Calculated properties

* C₅H₆O₂ (P2₁/c, #14), P = 4.5 GPa: r2SCAN meta-GGA theoretical band gap 2.79 eV
* Al4 As4 Ga1 P1 (R3m, #160): DFT (PBEsol) hole mass (harmonic mean over directions) 0.219 m_e
* Mn1 Ni2 (P2₁/m, #11), under uniaxial strain of +3% in the [100] direction: DFT (PBEsol) magnetic moment 0.00 μB/atom
* pyrite-type magnesium ditelluride (Pa3̄, #205): rSCAN volume 29.6 Å³/atom [measured: volume 28.89 Å³/atom (diffraction)]
* Co1 Ni3 Si8 (Cmmm, #65): vdW-DF volume 14.0 Å³/atom
* Ga3 Nb2 (Cmcm, #63): OFR2 density of states within about 0.2 eV of the Fermi level 0.471 states/eV per atom
* cobalt distannide (I4/mcm, #140): r2SCAN meta-GGA volume 18.0 Å³/atom [measured: volume 18.42 Å³/atom (diffraction)]
* Al1 Co3 Cu2 (C2/m, #12): SevenNet-0 (machine-learned potential) lowest optical phonon at the zone centre (negative if imaginary) 106.5 cm⁻¹
* L12 TiPt₃ (Pm3̄m, #221), under uniaxial strain of -3% in the [110] direction: PBEsol+D3(BJ) mean Fermi velocity 2.616 10⁵ m/s, energy relative to the unstrained cell 17.95 meV/atom, uniaxial stress, positive in tension -14.11 GPa
* Mn1 Mo2 Ti1 V4 (Pmmn, #59), (001)-plane biaxial strain: -1.6%: r2SCAN meta-GGA longest distance from Ti to its first shell of neighbours 3.102 Å, strain normal to the (001) plane 1.788 %
* Ba1 Pb3 Pt1 (I4mm, #107): r2SCAN meta-GGA formation energy -0.59 eV/atom
* Se1 Te1 Zr1 (C2/m, #12): MS2 (remark: doubtful: it includes the strain energy of another functional's geometry) energy relative to the P1 structure -2.20 meV/atom